Calculations on Cu<sub>3</sub>TaSe<sub>3</sub>S [No. 160] with PET-OMat-S (machine-learned potential) yield a volume of 22.7 Å³ per atom.
Calculations on CdZn5 [P-6m2] with PBEsol yield a density of states within about 0.4 eV of the Fermi level of 0.275 states/eV per atom.
With PBEsol, we obtain for a (10-10)-oriented surface of hcp Pd (14.1 Å thick film) a density of states within about 0.4 eV of the Fermi level of 1.872 states/eV per atom.
Calculations on ordered GaSb<sub>0.25</sub>P<sub>0.75</sub> [No. 215] with PET-MAD-S 1.6 (machine-learned potential) yield a bulk modulus of 69 GPa.
With PBE+D3(BJ), we obtain for WHfS<sub>4</sub> [No. 51] a density of 7.079 g/cm³, a mean distance to the nearest neighbour of 2.445 Å, a lattice constant a of 11.98 Å, a lattice constant b of 3.290 Å, a lattice constant c of 5.837 Å and a mean distance from Hf to its 6 nearest neighbours of 2.529 Å.
Calculations on NbSn<sub>3</sub>S<sub>8</sub> [No. 164] with vdW-DF-C09 yield an elastic constant C44 of 14.73 GPa and a Poisson's ratio (Hill average) of 0.268.
With PBEsol+D3, we obtain for a (110)-oriented surface of chalcopyrite AgInS<sub>2</sub> [No. 122] (4.1 Å thick film) a theoretical smallest direct gap of 2.310 eV. Experiment gives bulk AgInS2 (chalcopyrite, I-42d) a band gap of 1.9 eV (direct, at unspecified low temperature, electroreflectance).
With PBE, we obtain for TiMoFe<sub>2</sub> [No. 123] an energy of formation of -0.10 eV per atom.
With LDA, we obtain for a (001)-oriented surface of YNbO<sub>4</sub> [No. 13] (5.3 Å thick film) an electron affinity of 3.80 eV.
Calculations on In<sub>5</sub>GaP<sub>3</sub>As<sub>3</sub> [No. 8] with revPBE (remark: doubtful: the gap is so narrow that the bands may be inverted) yield a mean electron mass of 0.03 electron masses.
With HSE06@PBE, we obtain for a (11-20)-oriented surface of ordered In<sub>0.5</sub>Al<sub>0.5</sub>P<sub>0.5</sub>As<sub>0.5</sub> [No. 156] (8.2 Å thick film) a theoretical smallest direct gap of 2.213 eV.
Calculations on Mo substituting for Ti in TiTaSi4 [F222] (1 in 6) with r²SCAN yield a lattice constant a of 4.761 Å, a lattice constant b of 8.310 Å, a lattice constant c of 8.589 Å, a mean distance from the doped site to its 14 nearest neighbours of 2.842 Å and a change in volume per atom of -0.287 %.
With PBEsol, we obtain for a (11-20)-oriented surface of In<sub>2</sub>NP [No. 156] (7.6 Å thick film) an ionization potential of 5.27 eV.
Calculations on rock salt HgS with SCAN (remark: doubtful) yield a density of states within about 0.4 eV of the Fermi level of 0.338 states/eV per atom.
With MACE-MPA-0+D3(BJ) (machine-learned potential), we obtain for the neutral antimony self-interstitial in ordered InP<sub>0.8</sub>Sb<sub>0.2</sub> [No. 82] (supercell size: 30 atoms, reference: pure elements) a defect formation energy of 2.75 eV.
With PET-OMat-S (machine-learned potential), we obtain for marcasite-type FeSe2 [Pnnm] a volume of 16.6 Å³ per atom. Experimentally, it has a volume of 16.61 Å³/atom (diffraction).
With PBE+D3(BJ), we obtain for a free-standing 2D crystal of NbSnS<sub>4</sub> [No. 12] (2-layer) a cleavage energy of 0.44 J/m².
With PBEsol, we obtain for a (110)-oriented surface of CuSn<sub>4</sub> [No. 68] (5.6 Å thick film) a mean distance to the nearest neighbour of 2.662 Å, a distance between the film's outermost nuclei of 4.481 Å and a shortest distance between two atoms of 2.642 Å.
Calculations on a (11-20)-oriented surface of CaGaGeH [No. 156] (10.4 Å thick film) with PBE+D3 yield an electron affinity of 3.63 eV.
With PBEsol, we obtain for a neutral oxygen vacancy (site 3 of 6) in MgZn<sub>2</sub>O<sub>3</sub> [No. 156] (36-atom supercell) a mean outward shift of the defect site's first shell of neighbours of -0.137 Å and a largest shift of a host atom of 0.190 Å.
Calculations on a (001)-oriented surface of ordered Hf<sub>0.5</sub>Ti<sub>0.5</sub>O<sub>2</sub> [No. 13] (10.1 Å thick film) with HSE06 yield a theoretical band gap of 3.71 eV. As measured, Hf0.5Ti0.5O2 (orthorhombic, Pbcn) has an optical gap of 3.42 eV (film, as deposited, indirect allowed transition, XPS Hf:Ti 0.48:0.52, optical absorption).
Calculations on a free-standing 2D crystal of ordered Mo<sub>0.5</sub>W<sub>0.5</sub>Te<sub>2</sub> [No. 12] (2-layer) with PBE0@PBE yield an ionization potential of 5.22 eV.
With r²SCAN, we obtain for K<sub>2</sub>TiF<sub>6</sub> [No. 164] a theoretical widest gap near the Fermi level of 5.362 eV and a theoretical gap between filled and empty levels of 5.362 eV.
Calculations on InB2AlP4 [Amm2] with PBEsol yield a volume of 16.6 Å³ per atom.
With PBEsol, we obtain for Sr<sub>2</sub>Ge [No. 62] a lattice constant a of 8.017 Å, a lattice constant b of 5.126 Å, a lattice constant c of 9.520 Å, a density of 4.209 g/cm³, a mean distance to the nearest neighbour of 3.180 Å and a shortest distance between two atoms of 3.149 Å. As measured, Sr2Ge (Pnma) has a = 8.13, b = 5.2, c = 9.58 Å (diffraction, on the paper's own axes).
With r²SCAN, we obtain for KLaTi<sub>2</sub>O<sub>6</sub> [No. 123] a theoretical widest gap near the Fermi level of 2.258 eV and a theoretical gap between filled and empty levels of 2.258 eV.
Calculations on a (010)-oriented surface of Ta<sub>2</sub>VC<sub>3</sub> [No. 71] (8.7 Å thick film) with PBEsol yield a theoretical band gap of 0.00 eV.
With PBEsol, we obtain for a neutral carbon vacancy (next to 4 Hf and 2 Ta) in HfTaC<sub>2</sub> [No. 123] (supercell size: 32 atoms, reference: pure elements) a defect formation energy of 1.23 eV.
With MACE-MPA-0 (machine-learned potential), we obtain for Co<sub>6</sub>Pd [No. 12] a bulk modulus of 190 GPa.
With MACE-MPA-0 (machine-learned potential), we obtain for the (100) surface of Nb2W3Mo2 [C2/m] (9.9 Å film) a surface energy of 2.94 J/m².
Calculations on gamma-P<sub>3</sub>N<sub>5</sub> with PBEsol yield a theoretical band gap of 2.54 eV. Measurements on P3N5 (amorphous) find an optical gap of 5.1 eV (film, approximate value).
Calculations on In3AsP2 [Cmc21] with PBEsol yield a volume of 26.3 Å³ per atom.